Computed values

According to TM, Zr4N2SbS (space group P-6m2) has a mean atomic volume of 16.0 Å3/atom.
According to GGA-PBEsol, Re3Ru (space group Imm2) (uniaxial strain ∥ [001]: -3.6%) has a mean atomic volume of 14.0 Å3/atom.
According to GGA-PBEsol, Ba5Hf4S13 (space group I4/mmm) has a mean atomic volume of 24.9 Å3/atom.
At the r²SCAN level, Sr2ZrPbO6 (space group C2/m) shows a mean atomic volume of 14.3 Å3/atom.
According to r²SCAN, Pb3P2Se6 (space group P-3) (+2% uniaxial strain along [1-100]) has a mean atomic volume of 29.0 Å3/atom.
At the GGA-PBEsol level, Mg2TaN3 (space group C2/c) (uniaxial strain ∥ [010]: -0.75%) shows a mean atomic volume of 12.2 Å3/atom.
According to BEEF-vdW, MoWCoNi2Si4 (space group C2) (under 4 GPa) has a mean atomic volume of 13.9 Å3/atom.
Experiment gives C6H14N2 (P21/c) a volume of 8.56 Å³/atom (170 K, diffraction). According to PET-MAD-S 1.6+D3(BJ) (machine-learned potential), C6H14N2 (space group P21/c) has a mean atomic volume of 7.6 Å3/atom.